Simulation summary

alpha′-Ag3In (Pm-3m), +1.2% [110] uniaxial strain; DFT (r2SCAN); average volume per atom: 18.4 Å³ per atom [expt.: unstrained Ag3In (Pm-3m): volume 17.79 Å³/atom (diffraction)]
Sr2ZrBiO6 (P21/c), -0.75% uniaxial strain along [010]; DFT (r2SCAN); distance from strontium to the furthest atom in its first coordination sphere: 2.970 Å; strain averaged over the two transverse directions: 0.227 %
SnS2 (R-3m), +2.4% [1-100] uniaxial strain, lateral dimensions fixed; r2SCAN+D3(BJ); strain energy E_s: 5.246 meV per atom; uniaxial stress (tension positive): 3.037 GPa
AuZn5 (P-62m); PET-MAD-S 1.6 (machine-learned potential); compression modulus: 91 GPa
MnCo2B4 (Immm), up-up-down-down spin configuration; rMS-RPBEl; highest spin magnetic moment among all atomic sites: 1.704 μ_B
HfPtIn5 (P4/mmm); DFT (PBEsol); elastic constant C33: 131.3 GPa; elastic constant C44: 21.88 GPa; Poisson's ratio from the Hill-averaged bulk and shear moduli: 0.374; longitudinal wave speed c_L in a polycrystal: 3.472 km/s; S-wave velocity of the polycrystalline material: 1.557 km/s; θ_D from the mean sound velocity: 187.5 K
Y5As4Te (Immm); BEEF-vdW; enthalpy of formation: -1.52 eV per atom
MgHgMn2Te4 (R3m); PBE0 (remark: not the ground state); net magnetic moment μ: 1.25 μ_B/atom
BaHfAsPO8 (Cm), +1.6% biaxial strain in the (100) plane; HSE06+BSE; binding energy E_b of the lowest-energy direct exciton: 1.570 eV; energy of the lowest optically active exciton: 4.854 eV; index of refraction n at a wavelength of 589 nm accounting for electron-hole attraction: 1.802
Ir2PtAl3 (Cmmm); HISS; average volume per atom: 13.5 Å³ per atom
C14H8Hg2I4S6 (P-1); optB88-vdW; calculated E_g (direct): 1.907 eV
Ga6AlAsSb6 (R3m); PET-OMAD-S (machine-learned potential); average volume per atom: 27.8 Å³ per atom
elpasolite Cs2NaScCl6, biaxially strained by +2% in the (001) plane; mBEEF; average volume per atom: 30.7 Å³ per atom
SbNS2F6 (C2/m), under an applied pressure of 4 GPa; B3LYP; calculated band gap E_g: 3.70 eV
YRu2Zn3 (P6/mmm); DFT (PBEsol); compression modulus: 141 GPa
Sn2MnSe3S3 (Cm), ε_biax = +1.5% in the (001) plane, all other strains zero; hybrid DFT (HSE06); net magnetic moment μ: 0.33 μ_B/atom